Within PET-OMAD-S+D3(BJ) (machine-learned potential), HgMg$_{2}$SeTe$_{2}$ (P3m1, No. 156) (-1.2% biaxial strain in the (0001) plane) is found to have a minimum optical phonon frequency ω$_{min}$ at the Γ point (imaginary modes negative) of 14.47 cm^-1. ordered Sn$_{0.3}$Si$_{0.7}$ (R3m, No. 160) was studied in GFN1-xTB (tight binding), where its volume equals 25 A^3/atom. Within GGA-PBEsol, Mg$_{3}$O$_{7}$Zn$_{4}$ (R3m, No. 160) (R3m order with 14% unlike pairs) is found to have a volume of 12 A^3/atom. In3GaS4 (Cmmm) was studied in WC (remark: doubtful: it includes the strain energy of another functional's geometry), where its ΔE$_{f}$ equals -0.5 eV per atom. BaO$_{6}$SrTiZr (Pmm2, No. 25) was studied in LDA, where its effective mass of electrons equals 0.59 m_0. SeSnTe$_{3}$W (P3m1, No. 156) (at 3 GPa) was studied in r²SCAN, where its electronic density of states near the Fermi level (within about 0.2 eV) equals 0.388 states/eV per atom. Within WC, hexagonal NiSe (P6$_{3}$/mmc, No. 194) (at 3 GPa) is found to have a volume of 15 A^3/atom. In experiments on NiSe (P63/mmc) at ambient pressure, the volume is 15.51 Å³/atom (diffraction). Within MACE-MPA-0 (machine-learned potential), In$_{2}$LaNi (Cmmm, No. 65) is found to have a ΔE$_{f}$ of -0.4 eV per atom. 2H-WSSe (P63mc) (+3% shear strain between [1-100] and [11-20]) was studied in GFN1-xTB (tight binding), where its minimum optical phonon frequency ω$_{min}$ at the Γ point (imaginary modes negative) equals 22.77 cm^-1. Within GGA-PBE, C$_{3}$GeNb$_{4}$ (P-43m, No. 215) is found to have an electronic density of states near the Fermi level (within about 0.2 eV) of 0.466 states/eV per atom. Within PBE+U, EuGe$_{3}$Pt$_{3}$Y$_{2}$ (Imm2, No. 44) is found to have a ΔE$_{f}$ of -1.0 eV per atom. Within LDA, Hf$_{2}$S$_{6}$Zr (C2/m, No. 12) is found to have a calculated E$_{gap}$ of 0.6 eV. Cl$_{6}$Cs$_{2}$GaLi (R-3m, No. 166) was studied in MACE-MPA-0 (machine-learned potential), where its volume equals 28 A^3/atom. Within PET-OMAD-S (machine-learned potential), Cl$_{6}$CuInRb$_{2}$ (Fm-3m, No. 225) (-1.2% biaxial strain in the (001) plane) is found to have a volume of 25 A^3/atom. Within GW (G0W0@PBE), WSO6 (P4mm) is found to have a calculated minimum vertical band gap of 2.605 eV. Within PET-OMAD-S (machine-learned potential), Sc3AlO6 (Cm) (-1.6% uniaxial strain along [010]) is found to have a volume of 11 A^3/atom. Within HSE, CsI$_{3}$Pb (Pm-3m, No. 221) is found to have a calculated E$_{gap}$ of 1.7 eV. Within GGA-PBEsol, F$_{4}$FeKNa (I4mm, No. 107) (+2% uniaxial strain along [001]) is found to have a unit-cell parameter a of 4.109 Å, a c lattice constant of 12.34 Å, a crystallographic density D$_{x}$ of 3.091 g cm⁻³, a mean nearest-neighbor separation of 2.140 Å, a minimum first-shell coordination distance d$_{min}$ of K of 2.467 Å and a maximum first-shell bond length around potassium of 2.919 Å. AgCo$_{2}$Cu$_{3}$Sn$_{2}$ (Amm2, No. 38) was studied in LDA, where its magnetic moment equals 0.1 Bohr magnetons per atom. As$_{2}$Mg$_{4}$O$_{9}$ (P-3c1, No. 165) (on the lattice of Mg4Ta2O9) was studied in HSE, where its calculated minimum vertical band gap equals 4.250 eV. RuPtInSb (Cm) (+1.2% biaxial strain in the (001) plane) was studied in SevenNet-l3i5 (machine-learned potential), where its energy relative to the unstrained structure equals 2.341 meV atom⁻¹ and its mean in-plane stress σ$_{∥}$ (positive = tensile) equals 1.601 GPa. Within GGA-PBEsol, Cd$_{3}$SeTe$_{2}$ (P3m1, No. 156) is found to have a calculated minimum vertical band gap of 0.207 eV. ReO3-type O$_{3}$W (-2% uniaxial strain along [110]) was studied in GGA-PBE, where its calculated minimum vertical band gap equals 1.660 eV. In the lab, unstrained O3W (P21/c) shows a smallest direct gap of 3.5 eV (direct optical gap, photoelectrochemical). Al$_{2}$AsGaP$_{2}$ (Imm2, No. 44) (+1.5% shear strain between [001] and [100]) was studied in GGA-PBE, where its energy relative to the unstrained structure equals 0.902 meV atom⁻¹ and its τ equals 0.880 GPa.